Computed values

| Compound | Symmetry | Case | measured | Method | Remark | Result |
|---|---|---|---|---|---|---|
| C4Cl3CoO4Ge | R3, no. 146 | at 2 GPa | - | rev-vdW-DF2 | - | theoretical Eg (direct) 2.983 eV |
| Ba4Zr3S10 | I4/mmm | - | - | DFT-PBEsol | - | theoretical Eg (direct) 0.604 eV |
| RbY2TlSe4 | P-6m2 | - | - | DFT-HSE06 | - | theoretical Eg (direct) 3.336 eV; reciprocal of the direction-averaged inverse hole effective mass 0.706 m₀ |
| Ca4SbBr5 | C2/m, no. 12 | -1.5% uniaxial strain along [010] | - | HISS | - | theoretical Eg (direct) 2.288 eV; reciprocal of the direction-averaged inverse hole effective mass 0.539 m₀ |
| Y3ScO6 | R-3, no. 148 | +4.5% uniaxial strain along [0001], other dimensions held | - | DFT-r2SCAN | - | theoretical Eg (direct) 4.855 eV |
| TlSe-type In0.5Ga0.5Se | - | +1.2% biaxial strain in the (001) plane | - | HSEsol+SOC | doubtful: the gap is so narrow that the bands may be crossed or inverted | theoretical Eg (direct) 0.130 eV |
| SnGa4O7 | Pc, no. 7 | - | - | DFT-PBEsol | - | theoretical Eg (direct) 2.256 eV |
| Te2I | C2/m | +4.5% shear strain between [001] and [010] | - | rev-vdW-DF2 | doubtful: the gap is so narrow that the bands may be crossed or inverted | theoretical Eg (direct) 0.475 eV |
| B10N8AsP | C222, no. 21 | - | - | EV93 | - | theoretical Eg (direct) 0.902 eV |
| wurtzite magnesium oxide | - | - | MgO (rock salt, Fm-3m): band gap = 7.83 eV | DFT (LDA) | - | theoretical Eg (direct) 3.400 eV |
| ZrSi3C4 | Amm2, no. 38 | on the lattice of TiSi3C4 | - | DFT-PBEsol | - | theoretical Eg (direct) 1.489 eV |
| β-indium monoselenide | P63/mmc, no. 194 | - | band gap = 1.34 eV (single crystal, 17 K, optical absorption edge) | HSE06+D3 | - | theoretical Eg (direct) 1.266 eV |